First-principles data

A neutral oxygen vacancy (V_{O}) (site 2 of 2) in Na2CdSiO4 (space group C2221) (32-atom simulation cell) was studied in HSE06@PBE, where its calculated widest gap near the Fermi level equals 3.261 eV and its calculated gap between filled and empty levels equals 3.261 eV.

Cs2SiSe3 (space group C2/m) was studied in HSEsol, where its calculated widest gap near the Fermi level equals 3.058 eV and its calculated gap between filled and empty levels equals 3.058 eV.

A neutral O interstitial in HfZr2SiO8 (space group I-4) (24-atom cell) was studied in HSE06@PBE, where its calculated widest gap near the Fermi level equals 6.103 eV and its calculated gap between filled and empty levels equals 6.103 eV.

A neutral sulfur vacancy (V_{S}) in wurtzite ZnS (space group P63mc) (36-atom simulation cell) was studied in HSE06@PBE, where its calculated widest gap near the Fermi level equals 2.733 eV and its calculated gap between filled and empty levels equals 2.733 eV. Experiment gives undoped ZnS (2H, P63mc) a band gap of 3.91 eV (2 K, gap at Gamma).

Ta substituting for Zr (4-fold site) in Zr3GeO8 (space group I-42m) (1 in 6) was studied in LAK, where its calculated widest gap near the Fermi level equals 3.715 eV and its calculated gap between filled and empty levels equals 0.564 eV.

A neutral sulfur vacancy (V_{S}) (site 2 of 3) in alpha-Al2S3 (space group P61) (30-atom simulation cell) was studied in HSE06@PBE, where its calculated widest gap near the Fermi level equals 3.049 eV and its calculated gap between filled and empty levels equals 3.049 eV. In the lab, undoped Al2S3 (α, P61) shows a band gap of 4.1 eV (300 K).

Within HSE06@PBE, a neutral C interstitial in K2PdC2 (space group P-3m1) (30-atom cell) (remark: doubtful) is found to have a calculated widest gap near the Fermi level of 0.897 eV. As measured, K2PdC2 (P-3m1) has an optical gap of 2.55 eV (at the absorption edge's inflection point, at an unstated temperature, by diffuse reflectance, on a powder).

A neutral nitrogen self-interstitial (N_{i}) in GaAl3N4 (gallium aluminum nitride) (space group P-42m) (biaxial ε_∥ = -3% on (001), 32 atoms/cell) was studied in HSE06@PBE (remark: doubtful), where its calculated widest gap near the Fermi level equals 1.726 eV. In experiments on GaAl3N4 (alloy, P63mc), the band gap is 5.2 eV (film, doped, 295 K, photoluminescence).

Within WC, Ge5SiN8 (space group I-4) is found to have a calculated widest gap near the Fermi level of 2.032 eV and a calculated gap between filled and empty levels of 2.032 eV.

A neutral oxygen vacancy (V_{O}) (next to 1 Si) in Zr2GeSiO8 (space group I-4) (24-atom simulation cell) was studied in PBE0@PBE, where its calculated widest gap near the Fermi level equals 4.153 eV and its calculated gap between filled and empty levels equals 4.153 eV.

Within GGA-PBEsol, an aluminum-on-gallium substitution (Al_{Ga}) in YSc2Ga2N5 (yttrium scandium gallium nitride) (space group R-3m) (1 of 6 replaced) is found to have a calculated widest gap near the Fermi level of 0.819 eV and a calculated gap between filled and empty levels of 0.819 eV.

A neutral Cd vacancy in Lu2CdS4 (space group Fd-3m) (28-atom cell) was studied in GGA-PBE, where its calculated widest gap near the Fermi level equals 1.547 eV and its calculated gap between filled and empty levels equals 0.000 eV. In the lab, undoped Lu2CdS4 (Fd-3m) shows a band gap of 2.5 eV (powder, 300 K, optical).